## trigonal Ti2Sn3S10 [P-3m1]
HSE06+D3(BJ) results
wavenumber of the lowest-lying optical phonon at the Brillouin zone centre (negative if imaginary): 19.62 cm-1

## tetragonal BaAl4Ge2Si [P4/mmm]
HSE06 results
computed E_gap: 0.00 eV

## Na2B2ZrO6 [R-3m]
MACE-MPA-0 (machine-learned potential) results
formation enthalpy: -2.69 eV atom⁻¹

## cubic YCu2Pb [Fm-3m]
LDA results
wavenumber of the lowest-lying optical phonon at the Brillouin zone centre (negative if imaginary): 110.7 cm-1

## hexagonal Li5Ni [P-62m]
TPSS results
cell volume per atom: 15.5 Å3/atom

## cubic molybdenum (Mo) [Im-3m], -1.5% uniaxial strain along [001]
PBEsol results
density of electronic states g(E) within roughly 0.2 eV on either side of the Fermi level: 0.627 states/eV per atom
mean Fermi speed: 7.987 10⁵ m/s
orientationally averaged unscreened plasma frequency: 8.891 eV
ħω_p,ab: 8.848 eV
intraband plasma frequency ωp (E ∥ c): 8.977 eV
direction-averaged resistivity scaling figure of merit (ρ0λ): 5.816 10⁻¹⁶ Ω m²
measured: Mo (Im-3m): product of resistivity and mean free path = 6.2 10⁻¹⁶ Ω m² (film, 295 K, by Fuchs' model, Fuchs-Sondheimer fit of resistivity against thickness); unstrained Mo (Im-3m): plasma energy = 7.5 eV, plasma energy = 5.78 eV (from infrared Drude fit, optical)

## tetragonal CaLiPb [I4/mmm]
HSE06 results
formation enthalpy: -0.44 eV atom⁻¹

## monoclinic BaGeAs2O8 [C2/m]
vdW-DF-cx results
formation enthalpy: -1.82 eV atom⁻¹